Co1 O6 Ru1 Sr2 (space group P-1, triclinic) by r2SCAN meta-GGA => calculated minimum direct energy gap 0.71 eV
Be3OF4 (space group Amm2) by HSE06 hybrid DFT => calculated minimum direct energy gap 10.40 eV
double perovskite lanthanum zinc titanate by r2SCANh => calculated minimum direct energy gap 4.36 eV, theoretical density 6.58 g/cm^3, signed distance to the hull of all other phases (positive above) -5 meV/atom [measured: band gap 3.9 eV (powder, diffuse reflectance)]
O5 Ta1 V1 (space group Cmcm, orthorhombic) by r2SCAN meta-GGA => calculated minimum direct energy gap 2.73 eV
Pb6Fe2O9 (space group I4/mmm) by r2SCAN+U => calculated minimum direct energy gap 2.25 eV
F1 Li3 Te1 (space group Pm-3m, cubic) by HSE06 hybrid DFT => calculated minimum direct energy gap 3.60 eV
NaSi2O4(OH)·H2O (space group Fdd2, orthorhombic) by r2SCAN meta-GGA => calculated minimum direct energy gap 5.83 eV
Al2HfSe4 (space group P3m1) by HSE06 hybrid DFT => calculated minimum direct energy gap 2.01 eV
Ag1 As1 Mn2 Se1 (space group Cm, monoclinic) by r2SCAN+rVV10 => calculated minimum direct energy gap 0.93 eV
As2 Cd1 Mg2 (space group Cm, monoclinic) by HSE06 hybrid DFT => calculated minimum direct energy gap 0.97 eV
Ni2 O9 Ra6 (space group I4/m, tetragonal) by r2SCAN+U => calculated minimum direct energy gap 1.90 eV
NaTaS2 (space group P63/mmc) by HSE06 hybrid DFT => calculated minimum direct energy gap 1.89 eV